Computed values

Formula, Symmetry, Case, Functional, Computed Eg [eV], measured
ZrSSe, P3m1, lattice fixed to that of SnSSe, rev-vdW-DF2, 0.68, "unstrained ZrSSe (alloy, P-3m1): band gap = 1.32 eV (optical absorption)"
AgCaAs, P-62m, (0001)-plane biaxial strain: +1.6%, HSEsol, 0.17, -
PbCdS2, Cm, -2.25% uniaxial strain along [001], HSE06@PBE, 1.61, -
BeSO4, I-4, "[110] axis strained by -3%, remaining dimensions unchanged", PBEsol, 7.03, -
Sn2SrNaO6, Cmmm, lattice fixed to that of NaSrNb2O6, LDA, 0.00, -
K6Si2O7, P2_1/c, -, HSE03, 4.99, -
ordered MoS1.5Se0.5, P-3m1, -, r2SCAN+rVV10, 0.43, "MoS1.5Se0.5 (alloy, P63/mmc): optical gap = 1.79 eV (1 layer, photoluminescence)"
BeCl2, P-3m1, -, HSE06@PBE, 7.19, -
In3Ga3WO12, R3, -, optB86b-vdW, 2.05, -
Rb2K3Cl5, C2/m, -1% biaxial strain in the (001) plane, PBE0@PBE, 7.29, -
Al3B5N8, Imm2, at a pressure of 1.5 GPa, r2SCAN, 2.19, -
ordered MoS0.75Se1.25, P3m1, "P3m1 ordering, 30% unlike pairs", PBE+D3(BJ), 0.56, -